Computed values

AgCuIn (F-43m) by DFT (PBEsol) => bulk modulus B_0 87 GPa
cubic titanium(II) hydride, (001) plane strained biaxially by +2% by PET-MAD-S 1.6 (machine-learned potential) => average volume per atom 7 Å3/atom; vs experiment: unstrained TiH2 (Fm-3m): volume 7.25 Å³/atom (diffraction)
Ru3Ag (P4/mmm) by DFT (PBEsol) => average volume per atom 14 Å3/atom
antifluorite sodium monoxide by GW (G0W0@PBE) => calculated minimum direct band gap 3.764 eV
β-brass (CuZn), 12 GPa by DFT (PBEsol) => average volume per atom 11 Å3/atom; vs experiment: CuZn (Pm-3m) at ambient pressure: volume 12.77 Å³/atom (diffraction)
GaBAs2 (R3m, No. 160) by DFT (PBEsol) (remark: doubtful: the gap is so narrow that the bands may be inverted) => directionally averaged hole effective mass (harmonic mean) 0.139 m_e
hawleyite (cadmium monosulfide), (001) plane strained biaxially by -3.6% by DFT (PBEsol) => directionally averaged hole effective mass (harmonic mean) 0.254 m_e, isotropic shear modulus μ (Hill approximation) 15.76 GPa, aggregate Young's modulus Y (VRH) 43.84 GPa, strain energy per atom 10.40 meV atom⁻¹, average of the two in-plane principal stresses (tension taken as positive) -1.908 GPa; vs experiment: unstrained CdS (hexagonal, P63mc): shear modulus 15 GPa (293 K, polycrystal average from single-crystal data), Young's modulus 42 GPa (polycrystal, 293 K); unstrained CdS (wurtzite, P63mc): hole mass 0.8 m_e
PtCu3 (Pm-3m), at 4.5 GPa by DFT (PBEsol) => a 3.643 Å, density 13.25 g/cm³, ⟨d_NN⟩ 2.576 Å, shortest center-to-vertex distance in the Pt coordination polyhedron 2.576 Å, d_max from Pt to its first coordination shell 2.576 Å, relative change in volume ΔV/V_0 -2.135 %; vs experiment: PtCu3 (ordered Cu3Au type, Pm-3m) at ambient pressure: a = 3.682 Å